formula; symmetry; measured; functional; result
NaCl-type SrTe; -; smallest direct gap 3.6 eV (optical spectroscopy); r2SCANh; theoretical lowest direct bandgap 3.43 eV
NbF5; C2/m, #12; volume 14.72 Å³/atom (diffraction); r2SCAN-L; volume per atom 14 Å³ per atom